PBE+D3(BJ) run on Al1 In1 S3 in Cm, -1% strain applied along the [010] axis finished: conduction-band effective mass = 0.41 m₀
PBE run on Ga3AlN3As in P3m1 finished: length of lattice vector a = 3.354 Å, c = 11.47 Å, mass density = 5.247 g/cm³, average nearest-neighbor distance = 2.035 Å
PBE run on Cs4 S5 V2 in Cm (remark: doubtful) finished: average DOS within approximately ±0.4 eV of the Fermi level = 0.352 states/eV per atom, spin polarization around the Fermi energy = 97.83 %
PBEsol+D3(BJ) run on vacancy-ordered double perovskite cesium hexachlorostannate in Fm-3m finished: K0 = 16 GPa
HSE06+D3(BJ) run on Ge4 N8 Si1 Sn1 in R3m finished: computed smallest direct gap = 2.806 eV
rSCAN run on Al1 Ga1 In2 O6 in P-6m2, (11-20) in-plane biaxial strain of +1% (remark: doubtful) finished: directionally averaged hole effective mass (harmonic mean) = 1.955 m₀
PBE run on delafossite copper aluminum oxide in R-3m, (0001) in-plane biaxial strain of +1.2% finished: energy difference ΔE with respect to the unstrained lattice = 2.704 meV atom⁻¹, average in-plane stress (tensile positive) = 3.753 GPa
r²SCAN run on Ni1 Pd1 in P-3m1 finished: average DOS within approximately ±0.2 eV of the Fermi level = 1.472 states/eV per atom, average band velocity magnitude at EF = 2.498 10⁵ m/s, spin polarization around the Fermi energy = -74.23 %, largest atomic spin magnetic moment = 0.874 μ_B
PBEsol run on wurtzite zinc sulfide in P6₃mc, (0001) in-plane biaxial strain of -1.6% finished: V/N = 18.8 Å3/atom; vs experiment: unstrained ZnS (P63mc): volume 19.81 Å³/atom (diffraction)
MACE-MPA-0 (machine-learned potential) run on InBi in P63/mmc (remark: doubtful: it relaxed to a cell whose proportions differ from the given one's by over 8%) finished: V/N = 31.8 Å3/atom; vs experiment: InBi (P4/nmm): volume 29.88 Å³/atom (diffraction)
vdW-DF-cx run on O6 Pb2 Ru1 Ti1 in Pmm2, biaxially strained by +1.6% in the (001) plane, cell otherwise fixed finished: net spin moment = 0.06 μB per atom
PBE run on Al1 N2 Sc1 in P4/mmm, (110) in-plane biaxial strain of +1.6% finished: V/N = 10.4 Å3/atom
PET-MAD-S 1.6+D3(BJ) (machine-learned potential) run on F4 H4 N1 Sc1 in I4/mcm finished: frequency of the lowest Γ-point optical mode (negative values denote imaginary frequencies) = -493.6 cm-1
TPSS run on Ga1 N2 Sc1 in R-3m finished: computed bandgap energy = 1.47 eV
LDA run on 1T-tin diselenide finished: V/N = 24.6 Å3/atom; vs experiment: volume 25.73 Å³/atom (diffraction)
PBE run on cadmium titanate in R32 finished: V/N = 12.3 Å3/atom; vs experiment: CdTiO3 (Pna21): volume 11.03 Å³/atom (diffraction)
PBEsol run on Fe3 In1 O6 in R3 (remark: doubtful) finished: conduction-band effective mass = 3.81 m₀
PET-MAD-S 1.6 (machine-learned potential) run on Ga1 In5 N6 in Amm2 (remark: without LO-TO splitting) finished: ω_max(Γ) = 651 cm-1
r2SCAN+D3(BJ) run on magnesium iodide in P4₂/nmc finished: mass density = 3.832 g/cm³, average nearest-neighbor distance = 2.740 Å, length of lattice vector a = 4.336 Å, c = 12.82 Å, mean distance d_avg of the 4 nearest atoms from the Mg site = 2.740 Å; vs experiment: MgI2 (P-3m1): density 4.43 g/cm³ (298 K)
rev-vdW-DF2 run on Nb1 Ti1 in R-3m (remark: doubtful: it includes the strain energy of another functional's geometry) finished: ΔE (vs. P3m1 phase) = 20.00 meV atom⁻¹
LDA run on rutile germanium dioxide in P4₂/mnm, at p = 2.5 GPa finished: computed bandgap energy = 1.85 eV; vs experiment: GeO2 (rutile, P42/mnm) at ambient pressure: band gap 4.68 eV (10 K, optical absorption)
PBE+U run on Cr1 O6 Sc1 Zn3 in R3m finished: length of lattice vector a = 3.311 Å, c = 41.95 Å
PBEsol run on Mn2 S3 Zn1 in Immm (remark: not the ground state) finished: length of lattice vector a = 3.500 Å, cell length b = 4.977 Å, c = 10.68 Å, mass density = 4.848 g/cm³, average nearest-neighbor distance = 2.486 Å, shortest S–X distance (X in the first shell) = 2.484 Å
rSCAN run on C2 Si1 Sn1 in P-4m2, (110) in-plane biaxial strain of +3% (remark: without LO-TO splitting) finished: ω_max(Γ) = 694 cm-1